PET-OMat-S (machine-learned potential) predicts that monoclinic TaTi₃CN in Cm has a G_VRH of 40.24 GPa, an E_VRH of 111.6 GPa, a Poisson's ratio from the Hill-averaged bulk and shear moduli of 0.387, a longitudinal sound velocity vl (polycrystalline) of 5.437 km/s, a polycrystalline shear wave velocity of 2.333 km/s and an elastic Debye temperature θD of 332.8 K.
WC gives Cu2Ag in Fd-3m (on the lattice of Cu2In) a mean density of states in a window of roughly ±0.2 eV centred on EF of 0.337 states/eV per atom.
MACE-MPA-0 (machine-learned potential) predicts that trigonal CaLaPt₂Zn₂ in P3̄m1 (remark: without LO-TO splitting) has a maximum zone-center phonon frequency (no LO-TO splitting) of 186 cm^-1.
PBEsol predicts that hexagonal RbSrCO₃F in P6̄m2 (under biaxial strain of +1% in the (101̄0) plane) has a mean atomic volume of 17 Å^3/atom. Experiment gives unstrained RbSrCO3F (P-6m2) a volume of 16.65 Å³/atom (293 K, diffraction).
LDA gives rhombohedral CaAgSCl in R3̄m (with the lattice vectors of CaAgSeCl) a computed minimum direct band gap of 1.718 eV.
r2SCAN predicts that orthorhombic Zn₂CdSe₂Te in Cmc2₁ has a CBM effective mass of 0.11 m_0.
PET-OMat-S (machine-learned potential) predicts that gamma-TiAl in P4/mmm has a mean atomic volume of 16 Å^3/atom.
PBEsol predicts that monoclinic MgBeGe₂As₂P₂ in C2 has a formation energy of -0.2 eV atom⁻¹.
MACE-MPA-0 (machine-learned potential) gives Ag2CdHfSe2Te2 in Fmm2 a formation energy of -0.5 eV atom⁻¹.
r²SCAN+D3(BJ) predicts that trigonal Zr₂SnSe₆ in P3̄m1 (remark: without LO-TO splitting) has a maximum zone-center phonon frequency (no LO-TO splitting) of 264 cm^-1.
WC gives rhombohedral HfTiNiW₃ in R3m (remark: doubtful: it includes the strain energy of another functional's geometry) an E_mix (ref. HfTiNi₄ and HfTiW₄, both F4̄3m) of 115.9 meV atom⁻¹.
PBEsol predicts that tetragonal La₂InTe in P4/mmm has a formation energy of -1.0 eV atom⁻¹.